As measured, Co2 Dy1 Si2 (I4/mmm) has a volume of 14.71 Å³/atom (diffraction). Co2 Dy1 Si2 [I4/mmm] was studied in r2SCAN, where its V/N equals 14.3 Å³/atom.
H2 O2 Ra1 [C2] was studied in HSE06, where its calculated electronic band gap equals 5.45 eV.
a solid solution of 37 mol% GaAs in GaP, Be-doped at a level of 10^19.15 cm⁻³, after growth at 950 °C with anion share 0.4 was studied in HSE (33% exact exchange) with charged-cell correction, where its acceptor ionization energy equals 0.0323 eV.
Within r2SCAN, SrCu2O2 [I41/amd] is found to have an E$_{ST}$ (hole) of 0.08 eV and a position of the hole polaron level relative to the valence band edge of 0.46 eV.
Si: the Si(001) surface with 4 O and 1 H added, structure a54b88 was studied in r2SCAN, where its energy change from the start equals -7.84 eV.
Within HSE06 defect energies with mass action, a solid solution of 50 mol% WSe$_2$ in WS$_2$, Nb-doped at a level of 10^20.66 cm⁻³, after growth at 1000 °C with anion share 0.7 is found to have a log10 of the p-type carrier density in 1/cm³ of 20.66, a common logarithm of the solubility per cubic centimeter of 20.75 and a thermodynamic supersaturation of -0.0619 eV.
Within r2SCAN+rVV10, Cd(OH)$_2$·2H$_2$O [C2/m] is found to have an E$_f$ of -1.12 eV atom⁻¹.
Within r2SCAN, Ni2 Pr1 Si2 [I4/mmm] is found to have a density of 6.59 g cm⁻³, an energy above the lowest-energy combination of other phases of -40 meV per atom and a DOS at E$_F$ of 0.62 per eV per atom.
Within PET-MAD, by classical dynamics, Ba2 O6 Ti1 Zr1 [Fm$\bar{3}$m] (element: O, temperature: 1200, vacancies: 2) is found to have an activation energy for O diffusion with 2% O vacancies from MD with a universal potential of 0.81 eV.
Ni6Sn2Si [P-62m] was studied in r2SCAN, where its E$_f$ equals -0.23 eV atom⁻¹.
Within r2SCAN+rVV10, Ac1 Na1 Po2 [R$\bar{3}$m] is found to have a V/N of 38.5 Å³/atom.
Within PBE, Mg1 Ni1 Y1 [Cmcm] is found to have a calculated electronic band gap of 0.00 eV.
Within r2SCAN, Ir3 Mn2 Re1 [P4/mmm] is found to have a maximum on-site magnetic moment of 3.61 Bohr magnetons, a saturation magnetic polarisation J$_s$ of 0.00 T, a magnitude of the spin polarisation of the Fermi-level density of states of 0.0 % and a lowest energy among non-FM spin configurations, referenced to FM of -325 meV per magnetic atom.
the Y$_3$Si$_5$/Si interface with 1/3 ML B in plane 2 and a doping concentration of 3 × 10²⁰ cm⁻³ was studied in r2SCAN, where its n-type SBH equals 0.645 eV, its Fermi-level penetration into the slab's own bands equals 0.00 eV and its base-10 logarithm of the contact resistivity to p-type material equals -9.06 Ω cm².
The (010) face of barium monosilicide [Cmcm] was studied in PBE, where its surface energy equals 0.25 J/m^2.
Ga1 O2 Tl1 [R32] was studied in r2SCAN+rVV10, where its density equals 8.29 g cm⁻³, its energy above the lowest-energy combination of other phases equals -10 meV per atom and its atomisation energy per atom equals 4.38 eV atom⁻¹.
Within PBE with saddles, Al–0.3% Ca with a grain size of 200 nm and Σ5(310) grain boundaries is found to have a residual solute content in the grains of 0.236 at%, a ΔE (segregation) of -1.43 eV and a log10(lifetime in hrs) of 3.53.
Within r2SCAN+rVV10, Ag1 Lu1 Te2 [R$\bar{3}$m] is found to have a V/N of 28.0 Å³/atom.
Within r2SCAN, distrontium cerate [Pbam] is found to have an E$_f$ of -3.33 eV atom⁻¹.
Within HSE06 trap levels in multiphonon rate equations with Poisson's equation, three-coordinate F in the HfO$_2$ layer of a HfO$_2$ (4.6 nm)/SiO$_2$ (1.6 nm) gate stack with an interface dipole of +0.4 V is found to have a log₁₀(ΔV$_{th}$/mV) of -0.247.
The point defect H$_{i}$ in Al1 Ba1 Ca1 Po5 Y1 [Cmc2$_1$] was studied in r2SCAN, against HSE06's band edges, where its donor ionization energy ΔE$_D$ from the conduction band edge equals 0.79 eV, its acceptor level above the VBM equals 0.63 eV, its depth of the defect's deepest level from the nearer band edge equals 0.63 eV and its defect formation energy of the +1 hydrogen interstitial at the valence band edge with respect to gaseous H$_2$ equals 0.95 eV.
alpha-MgPd$_3$ was studied in r2SCAN, where its V/N equals 15.2 Å³/atom.
Within BEEF-vdW, Al4 Th1 [Imma] (compare: mixture) is found to have a formation energy calculated with the BEEF-vdW functional of -0.304 eV atom⁻¹, a BEEF-vdW ensemble spread in E$_{form}$ of 0.050 eV atom⁻¹, a spread in the energy relative to the mixture of competing phases of 14 meV per atom and a fraction of ensemble samples in which its formation from the competing phases is energetically favourable of 6 %.
Ba1 Na1 Sb1 [P$\bar{6}$2m] was studied in the study of doping limits (r2SCAN+rVV10, against HSE06's band edges), where its p-type dopability limit above the valence band edge equals -0.71 eV and its n-type doping limit below the CBM equals -0.60 eV.